First-principles data

In experiments on unstrained Sb2O5 (C2/c), the volume is 11.37 Å³/atom (diffraction). Within r²SCAN, Sb2O5 (P21/c) (-1.6% biaxial strain in the (100) plane) is found to have an average volume per atom of 11.2 Å³ per atom. Within GGA-PBE, LaPb2NbO6 (#38) (biaxial ε_∥ = +0.75%, (001) plane) is found to have an average volume per atom of 18.8 Å³ per atom. Ru2Ir2Co (#160) was studied in PET-OMat-S (machine-learned potential), where its average volume per atom equals 13.6 Å³ per atom. Mg3FeSi2O8 (#26) (uniaxial [010] strain of +0.75%) was studied in SevenNet-0 (machine-learned potential), where its average volume per atom equals 10.9 Å³ per atom. Experimentally, Hg3S2Cl2 (I213) at ambient pressure has a volume of 25.52 Å³/atom (diffraction). Within PET-OMAD-S (machine-learned potential), corderoite (Hg3S2Cl2) (at 2 GPa) is found to have an average volume per atom of 24.1 Å³ per atom. Experiment gives SiC (R3m) a volume of 10.34 Å³/atom (51-layer polytype, diffraction). 51R-SiC (R3m) was studied in Vashishta (force field), where its average volume per atom equals 10.3 Å³ per atom. NaLiAu2 (#123) (at 2 GPa) was studied in GGA-PBEsol, where its average volume per atom equals 16.2 Å³ per atom. When CsO2 (I4/mmm) at ambient pressure is measured, the volume is 24.55 Å³/atom (diffraction). tetragonal CsO2 (at 6 GPa) was studied in GGA-PBEsol, where its average volume per atom equals 18.8 Å³ per atom. Within GGA-PBEsol, NbSiC2 (#156) is found to have an average volume per atom of 12.1 Å³ per atom. Within PET-OMat-S (machine-learned potential), Co3PdB2 (#42) is found to have an average volume per atom of 9.5 Å³ per atom. Mo2GeSi3 (Amm2) (-0.8% uniaxial strain along [100]) was studied in SevenNet-0 (machine-learned potential), where its average volume per atom equals 14.1 Å³ per atom. Within DFT-LDA, FeCoPt2B4 (Pm) (-1.6% biaxial strain in the (100) plane) is found to have an average volume per atom of 8.9 Å³ per atom. Within r²SCAN, Mo3CrN4 (#164) (uniaxial [1-100] strain of -1.6%) is found to have an average volume per atom of 9.4 Å³ per atom. HfVNb2N4 (#10) (biaxial ε_∥ = +0.8%, (100) plane) was studied in r²SCAN, where its average volume per atom equals 10.7 Å³ per atom. Within PET-OMat-S (machine-learned potential), Li2CuAlAs2 (#160) (at 10 GPa) is found to have an average volume per atom of 15.1 Å³ per atom. BaAlGe (#187) (biaxial ε_∥ = +0.75%, (0001) plane) was studied in GGA-PBE, where its average volume per atom equals 29.0 Å³ per atom.